DFT-LDA run on Au3AsS4 (space group Pmn2_1, #31) (remark: doubtful: it includes the strain energy of another functional's geometry) finished: formation energy from the elements = 0.01 eV per atom
r²SCAN run on LaMnCoGe2 (space group I-4m2, #119) (remark: doubtful) finished: total magnetic moment per atom = 0.48 μB per atom
r²SCAN run on RbAgSnCl6 (space group P312, #149) finished: effective mass of electrons = 1.08 m_0
OFR2 run on TaCu3Zn2 (space group P4/mmm, #123) finished: volume = 13.1 Å^3/atom
LDA (VWN) run on Ba4ZnCd (space group Cmmm, #65), -4.5% (001) biaxial strain finished: DOS near E_F (about ±0.2 eV) = 1.063 states/eV per atom
PET-OMAD-S (machine-learned potential) run on TiFeCoIn (space group F-43m, #216) finished: longitudinal wave velocity of the polycrystalline aggregate = 5.931 km/s, S-wave velocity of the polycrystalline material = 3.237 km/s, θ_D from elastic constants = 453.4 K
r2SCAN+D3(BJ) run on In2Al4N3As3 (space group P3m1, #156) finished: volume = 17.7 Å^3/atom
rigid-ion Morse (force field) run on ZrGeO4 (space group I4_1/amd, #141) finished: bulk modulus = 234 GPa; vs observed: ZrGeO4 (I41/a): bulk modulus 238 GPa (high-pressure angle-dispersive powder X-ray diffraction)
HSE run on Mg2SnSiP4 (space group I-4, #82) finished: formation energy from the elements = -0.44 eV per atom
r²SCAN run on CaAl2S4 (space group I422, #97) finished: m_h* (harmonic average over directions) = 1.152 m_0, Voigt–Reuss–Hill shear modulus = 25.56 GPa, Young's modulus E in the Hill approximation = 64.20 GPa, elastic stiffness coefficient c11 = 57.27 GPa, elastic stiffness coefficient c12 = 34.12 GPa
r²SCAN run on Ba2BeN2 (space group I4/mmm, #139) (remark: doubtful) finished: one-third of the trace of the high-frequency dielectric tensor = 5.751, zero-frequency electronic refractive index (directional average) = 2.398
GGA-PBEsol run on Mg2ZnO3 (space group I4/mmm, #139) (remark: without LO-TO splitting) finished: highest Γ-point phonon frequency = 558 cm^-1
GGA-PBEsol run on K3YLu2Te6 (space group C2/m, #12) finished: longitudinal wave velocity of the polycrystalline aggregate = 3.210 km/s, S-wave velocity of the polycrystalline material = 1.870 km/s, θ_D from elastic constants = 191.6 K
GGA-PBEsol run on KNaLiSb (space group R3m, #160) finished: lowest zone-centre optic mode frequency (negative when imaginary) = 84.08 cm^-1
SCAN run on SnSi3 (space group P2/m, #10), lattice parameters set to GeSi3 values finished: DOS near E_F (about ±0.2 eV) = 0.044 states/eV per atom
PET-OMat-S (machine-learned potential) run on MnCo2Pd (space group P4mm), at 3 GPa finished: lowest zone-centre optic mode frequency (negative when imaginary) = 115.0 cm^-1